Formula	Symmetry	Theory	Remark	Result	lab value
Zn8Ga3CrO8N4	P1	r²SCAN	-	largest atom-resolved magnetic moment 2.27 μ_B; saturation magnetic polarisation J_s 0.00 T; absolute spin polarisation at the Fermi level 0.00 %; FM stabilisation energy against the most favourable competing order -5 meV per magnetic atom	-
Ca7Cu8NiO16	Pmm2	HSE06	-	largest atom-resolved magnetic moment 1.71 μ_B; saturation magnetic polarisation J_s 0.06 T	-
ScNi3Cu2	P213	r²SCAN	the magnetic order is undecided	largest atom-resolved magnetic moment 0.22 μ_B; saturation magnetic polarisation J_s 0.08 T; absolute spin polarisation at the Fermi level 49 %; FM stabilisation energy against the most favourable competing order 3 meV per magnetic atom	-
B2 FeCo	Pm-3m	OFR2	-	largest atom-resolved magnetic moment 2.88 μ_B; saturation magnetic polarisation J_s 2.41 T; absolute spin polarisation at the Fermi level 54 %; FM stabilisation energy against the most favourable competing order 240 meV per magnetic atom	ordered moment 3.05 μB (ordered CsCl type, for Fe, approximate), saturation magnetisation 2.433 T (wairauite)
FeNiPt	Imm2	r²SCAN	-	largest atom-resolved magnetic moment 3.24 μ_B; saturation magnetic polarisation J_s 1.26 T; absolute spin polarisation at the Fermi level 44 %; FM stabilisation energy against the most favourable competing order 57 meV per magnetic atom	-
Sr2FeTiO6	I4/m	r²SCAN	-	largest atom-resolved magnetic moment 3.03 μ_B; saturation magnetic polarisation J_s 0.00 T; FM stabilisation energy against the most favourable competing order -16 meV per magnetic atom	-
Mg7Hg7ZnTcSe8S8	Pm	r²SCAN+rVV10	-	largest atom-resolved magnetic moment 3.12 μ_B; saturation magnetic polarisation J_s 0.07 T	-
Cr3Ta9S16	P-3m1	r²SCAN	the magnetic order is undecided	largest atom-resolved magnetic moment 3.39 μ_B; saturation magnetic polarisation J_s 0.06 T; absolute spin polarisation at the Fermi level 11 %	-
Co31Pt9Cu6Ge2	P3m1	r²SCAN	the magnetic order is undecided	largest atom-resolved magnetic moment 2.06 μ_B; saturation magnetic polarisation J_s 1.25 T; absolute spin polarisation at the Fermi level 47 %; FM stabilisation energy against the most favourable competing order 1 meV per magnetic atom	-
YFe2O5	Pbam	r²SCAN+U	-	largest atom-resolved magnetic moment 3.72 μ_B; saturation magnetic polarisation J_s 0.00 T; FM stabilisation energy against the most favourable competing order -77 meV per magnetic atom	-
TiV4MoO9	P321	HSE06	-	largest atom-resolved magnetic moment 1.80 μ_B; saturation magnetic polarisation J_s 0.30 T; FM stabilisation energy against the most favourable competing order -112 meV per magnetic atom	-
CsFeO2	P213	PBEsol	-	largest atom-resolved magnetic moment 3.05 μ_B; saturation magnetic polarisation J_s 0.00 T; FM stabilisation energy against the most favourable competing order -805 meV per magnetic atom	CsFeO2 (Pbca): ordered moment 3.9 μB (for Fe, neutron powder diffraction)
NiCu2Au13	I4/mmm	r²SCAN	the magnetic order is undecided	largest atom-resolved magnetic moment 0.25 μ_B; saturation magnetic polarisation J_s 0.01 T; absolute spin polarisation at the Fermi level 0.00 %; FM stabilisation energy against the most favourable competing order 0.0 meV per magnetic atom	-
ScBr2	P63/mmc	r²SCAN+D4	the magnetic order is undecided	largest atom-resolved magnetic moment 0.55 μ_B; saturation magnetic polarisation J_s 0.00 T; FM stabilisation energy against the most favourable competing order -1 meV per magnetic atom	-
Hg32Be6RuSbSe40	P2	r²SCAN+rVV10	-	largest atom-resolved magnetic moment 1.40 μ_B; saturation magnetic polarisation J_s 0.00 T; absolute spin polarisation at the Fermi level 0.00 %	-
Li2MnTe2	P-3m1	r²SCAN	-	largest atom-resolved magnetic moment 4.57 μ_B; saturation magnetic polarisation J_s 0.00 T; FM stabilisation energy against the most favourable competing order -4 meV per magnetic atom	-